Calculated properties

| compound | space group | functional | remark | energy of formation [eV/atom] | observed |
|---|---|---|---|---|---|
| BaGaMgSn2 | I-4m2 | DFT-LDA | doubtful: it includes the strain energy of another functional's geometry | -0.46 | - |
| Ag2S3SeSnZn | P1 | AM05 | - | -0.35 | - |
| Hf4Sc | I4/m | r²SCAN+rVV10 | - | 0.09 | - |
| Zn2HfO4 | Imma | r²SCAN+rVV10 | - | -2.51 | - |
| Co2LiSn | Fm-3m | rMS-RPBEl | - | -0.01 | - |
| ZnAl4As4Se | R3m | PET-OMat-S (machine-learned potential) | - | -0.52 | - |
| GaTi2 | Immm | PET-OMAD-S (machine-learned potential) | - | -0.38 | GaTi2 (P63/mmc): formation enthalpy -117 kJ/mol, or -0.404 eV per atom (give or take 0.015, by high-temperature direct synthesis calorimetry) |
| BCu6Sn2 | Fm-3m | AM05 | - | 0.16 | - |